DFT-PBEsol run on SrPd (Cmcm) finished: bulk modulus = 44 GPa
DFT-PBEsol run on Mo5 Pt2 Ti1 (P4̄m2, no. 115) finished: elastic constant C33 = 454.3 GPa, elastic constant C44 = 71.92 GPa, Poisson's ratio (Hill average) = 0.336, longitudinal speed of sound in a polycrystal = 5.643 km/s, transverse speed of sound in a polycrystal = 2.802 km/s, elastic Debye temperature = 377.5 K
DFT-r2SCAN run on marcasite-type FeSe2 (Pnnm), at 6 GPa finished: volume = 15.8 Å³ per atom [observed: FeSe2 (Pnnm) at ambient pressure: volume = 16.61 Å³/atom (diffraction)]
DFT-r2SCAN run on Ag1 Al2 Ti1 (P6̄m2, no. 187) finished: formation energy = -0.22 eV per atom
DFT-r2SCAN run on V (Im3̄m, no. 229), at 12 GPa finished: volume = 12.6 Å³ per atom [observed: V (Im-3m) at ambient pressure: volume = 13.94 Å³/atom (diffraction)]
DFT-PBE run on In2AlP3 (I-4m2) finished: calculated band gap = 1.13 eV
DFT-PBEsol run on Ca2PdO3 (Immm) finished: shear modulus (Hill average) = 65.46 GPa, Young's modulus (Hill average) = 167.0 GPa, Poisson's ratio (Hill average) = 0.275, longitudinal speed of sound in a polycrystal = 6.486 km/s, transverse speed of sound in a polycrystal = 3.611 km/s, elastic Debye temperature = 510.0 K
DFT-PBE run on HfNbC2 (P4/mmm) finished: bulk modulus = 271 GPa